Calculated properties

| Formula | Space group | System | experimental value | Functional | Average volume per atom [Å³/atom] |
|---|---|---|---|---|---|
| In2AlPSb2 | Cm | external pressure of 4 GPa | - | PET-OMat-S (machine-learned potential) | 28 |
| strontium peroxide | Immm | -2% [100] uniaxial strain | unstrained SrO2 (I4/mmm): volume = 13.76 Å³/atom (diffraction) | DFT (PBEsol) | 15 |
| Zr5Ga | Cmmm | - | - | hybrid DFT (HSE06) | 22 |
| Cu4TiTe4 | I-42m | - | - | DFT (r2SCAN) | 24 |
| RuIr | P-6m2 | - | - | OFR2 | 14 |
| Sr2GaO4 | I4/mmm | - | - | hybrid DFT (HSE06) | 14 |
| nickel monoboride | P6_3/mmc | - | NiB (Cmcm): volume = 8.02 Å³/atom (diffraction) | CHGNet 0.3.0 (machine-learned potential) | 8 |
| AgAl7 | Fmmm | - | - | r2SCAN+SOC | 16 |